First-principles data

MgAl2S4 (Pc) | PET-MAD, harmonic, on a structure that the potential relaxed and DFT didn't | MLIP-predicted lowest ω_opt(Γ) (< 0 if imaginary): 91 cm⁻¹ | MLIP highest zone-center phonon frequency without the non-analytical correction: 474 cm⁻¹ | lowest phonon frequency at cell-doubling wavevectors from a machine-learning potential (negative if imaginary): 59 cm⁻¹ | largest imaginary phonon frequency from a machine-learning potential (given as negative, 0 if none): 0 cm⁻¹ | phonon ω_max (MLIP): 503 cm⁻¹ | average vibrational frequency calculated with a machine-learned force field: 275 cm⁻¹
MgBeSiO4 (I-4) | r2SCAN meta-GGA | ΔEf: -3.00 eV per atom
MnGaSiN3 (Cc) | r2SCAN meta-GGA | atomic volume: 11.0 A^3/atom
rock-salt RbI (Fm-3m) | derived from r²SCAN and from the RPA on the volume (on PBEsol's orbitals) | RPA contraction: 3.1 %
BiAlSiO5 (P-1) | DFT (PBE) | density: 6.19 g/cm³ | crystal binding energy relative to isolated atoms: 5.61 eV per atom
Mn2F5 (C2/m) | r²SCAN+U | density: 3.28 g/cm³ [measured: Mn2F5 (phase not stated): density = 3.86 g/cm³ (powder, directly measured, not X-ray)]
Zr3Ti5Mo (P-62m) | r2SCAN meta-GGA | highest magnetic moment on any atom: 0.90 Bohr magnetons | μ0M: 0.01 T | absolute value of the spin polarization at EF: 4 %
CaMnF4 (I41/amd) | HSE06 hybrid DFT | theoretical electronic band gap: 6.32 eV
ZnMnCl4 (Fdd2) | r²SCAN+U | density: 3.34 g/cm³ | energy relative to competing phases: 53 meV per atom
AuBe (P213) | r2SCAN meta-GGA | magnetization M: 0.00 Bohr magnetons per atom
SiO2 (I-4m2) | DFT (PBE) | atomic volume: 21.4 A^3/atom [measured: SiO2 (P3121): volume = 12.58 Å³/atom (diffraction)]
K2Sr2NF3 (R-3m) | r²SCAN+rVV10 | atomic volume: 18.5 A^3/atom
VRhPt (Cmcm) | r2SCAN meta-GGA | ΔEf: -0.53 eV per atom
Pt3PbBi4 (P63/mmc) | r2SCAN meta-GGA | theoretical electronic band gap: 0.00 eV
Th2SnS5 (Pbam) | r²SCAN+rVV10 | ΔEf: -1.73 eV per atom
Rb2AgInBr6 (P21/c) | HSE06 hybrid DFT | theoretical minimum direct band gap: 1.97 eV
Ca2MnO3 (Immm) | HSE06 hybrid DFT | spin-alignment-induced bandgap narrowing in HSE06: 0.92 eV | HSE06 energy gap of the FM spin configuration: 3.29 eV
K7As3 (P-6m2) | HSE06 hybrid DFT | theoretical electronic band gap: 0.13 eV
Mg4ZnO5 (I4/m) | HSE06 hybrid DFT | theoretical minimum direct band gap: 5.72 eV
spinel CdMn2O4 | r²SCAN+rVV10 | density: 5.77 g/cm³ | energy relative to competing phases: -13 meV per atom | crystal binding energy relative to isolated atoms: 4.72 eV per atom
Cs3Co2O5 (Cm) | r²SCAN+U | density: 4.86 g/cm³ | energy relative to competing phases: 33 meV per atom
Cr2Co4GeTe (P4/mmm) | DFT (PBE) | atomic volume: 12.8 A^3/atom
Rb2AgFeCl6 (I4/m) | r²SCAN+U+rVV10 | theoretical electronic band gap: 1.13 eV
zinc-blende CoO (F-43m), start: HSE06 | spin-polarised G0W0 from HSE06 | height of the lowest empty d state above the conduction band bottom from one-shot GW on top of HSE06: 1.71 eV